Simulation summary

formula  symmetry  case  theory  bulk modulus K [GPa]  observed
antifluorite Mg2Si  -  -  vdW-DF3-opt2  55  bulk modulus 55 GPa
layered LiCoO2  R-3m  -  PBEsol, Reuss's bound at 300 K, on the crystal relaxed again in that  142  bulk modulus 141 GPa (layered rhombohedral (O3), powder, 300 K, high-pressure synchrotron XRD)
orthorhombic CeRhAs  Pnma  -  SCAN, Reuss's bound, as under hydrostatic pressure  104  bulk modulus 70 GPa (250 K, synchrotron powder XRD in a diamond anvil cell to 2.5 GPa)
hexagonal TaB2  -  -  SCAN  320  bulk modulus 336.3 GPa (AlB2-type hexagonal, powder, equation of state from high-pressure X-ray diffraction)
rock salt SmS  Fm-3m  valence configuration includes 4f  DFT-LDA  73  bulk modulus 50.3 GPa
Nb2SnC MAX phase  P6_3/mmc  -  PET-MAD, Reuss's bound at 300 K, on a structure that the potential relaxed and DFT didn't  122  bulk modulus 180 GPa (MAX phase)
ferroelectric NaNO2  -  -  PBEsol, Reuss's bound, as under hydrostatic pressure  24  bulk modulus 21.9 GPa (single crystal, diamond-anvil single-crystal XRD)
fcc Pt  -  -  BEEF-vdW  217  bulk modulus 276.4 GPa (300 K, Vinet fit, shock compression)